Computed values

rVV10 gives AlRu3HfN3 [P-6m2, No. 187] a volume of 12.3 Å³/atom. SevenNet-0 (machine-learned potential) predicts that MoTaV2O8 [Cmmm, No. 65] has a volume of 11.3 Å³/atom. SevenNet-l3i5 (machine-learned potential) gives Ba4SbNbS8 [C2/m, No. 12] (-2.4% uniaxial strain parallel to [010]) a volume of 28.2 Å³/atom. LDA predicts that rhombohedral KAsF6 [R-3, No. 148] has a volume of 12.3 Å³/atom. Experimentally, it has a volume of 14.17 Å³/atom (291 K, diffraction). GGA-PBE predicts that MoZrN2 [P-3m1, No. 164] (ε_biax = +0.5% in the (11-20) plane) has a volume of 11.2 Å³/atom. r²SCAN gives monoclinic CoGe a volume of 13.0 Å³/atom. rVV10 predicts that TiVTe4 [P2/m, No. 10] has a volume of 27.2 Å³/atom. MACE-MPA-0 (machine-learned potential) predicts that AuAlSe2 [P3m1] has a volume of 25.5 Å³/atom. rev-vdW-DF2 predicts that WMo3Te8 [P-6m2] (+2.4% biaxial strain in the (0001) plane) has a volume of 26.3 Å³/atom. GGA-PBE gives SnIn5 [R32, No. 155] a volume of 28.1 Å³/atom. GFN1-xTB (tight binding) gives Ge5Si3 [Amm2, No. 38] (at 5 GPa) a volume of 22.1 Å³/atom. GGA-PBEsol predicts that Ti3P-type Ta3Si (-1.6% uniaxial strain parallel to [001]) has a volume of 16.4 Å³/atom. PET-OMat-S (machine-learned potential) gives Cu7AgO4 [C2/m, No. 12] (ε_biax = +3% in the (001) plane) a volume of 13.9 Å³/atom. CHGNet 0.3.0 (machine-learned potential) predicts that SnSiO4 [Cmmm, No. 65] (-0.8% uniaxial strain parallel to [100]) has a volume of 10.1 Å³/atom. PET-OMat-S (machine-learned potential) gives Ga3In2P5 [R3m, No. 160] a volume of 23.1 Å³/atom. GGA-PBE predicts that Ni2Co2SiGe [P-6m2, No. 187] has a volume of 11.3 Å³/atom. GGA-PBEsol gives TaLi2SbO6 [R3, No. 146] a volume of 10.4 Å³/atom. LDA gives Nb4AsP3 [C2, No. 5] a volume of 15.6 Å³/atom. SevenNet-0 (machine-learned potential) gives Al4Ni3Co [Im-3m, No. 229] (ε_biax = -1% in the (001) plane) a volume of 11.9 Å³/atom. EAM (force field) gives Au [Fm-3m] (-0.8% biaxial strain in the (001) plane) a volume of 16.8 Å³/atom. Experimentally, unstrained Au (Fm-3m) has a volume of 16.96 Å³/atom (diffraction). GGA-PBEsol gives ZnCdSSe [Pmc2_1, No. 26] (+2.4% uniaxial strain parallel to [010]) a volume of 23.6 Å³/atom. PBE+D3(BJ) gives In3GaTe2S2 [P3m1] (+0.75% biaxial strain in the (0001) plane) a volume of 29.7 Å³/atom. MACE-MPA-0+D3(BJ) (machine-learned potential) predicts that AlGa2P3 [P3m1, No. 156] (ε_biax = +1.2% in the (0001) plane) has a volume of 20.6 Å³/atom. GGA-PBE gives Ca2Hg3Si [R-3m] a volume of 24.4 Å³/atom. r²SCAN predicts that Pb6Se5Te [P3m1, No. 156] has a volume of 37.1 Å³/atom. PET-MAD-S 1.6 (machine-learned potential) gives HfZrO4 [P-4m2, No. 115] (ε_biax = -2% in the (001) plane) a volume of 10.9 Å³/atom. rev-vdW-DF2 gives GeBi2S2Te2 [R3m, No. 160] a volume of 27.5 Å³/atom. AM05 gives B2 CoFe [Pm-3m] a volume of 11.0 Å³/atom. Experiment gives it a volume of 11.66 Å³/atom (diffraction). PET-MAD-S 1.6 (machine-learned potential) gives HfZrSiGe [Pm] (-1% biaxial strain in the (001) plane) a volume of 17.7 Å³/atom. GGA-PBE gives MgYAuPb [F-43m] a volume of 23.6 Å³/atom. EAM (force field) gives hcp Mg (ε_biax = +2% in the (0001) plane) a volume of 23.4 Å³/atom. Experiment gives unstrained Mg (P63/mmc) a volume of 23.79 Å³/atom (diffraction). RPBE gives Al2Cu3 [C2/m, No. 12] (ε_biax = +1% in the (001) plane) a volume of 13.4 Å³/atom.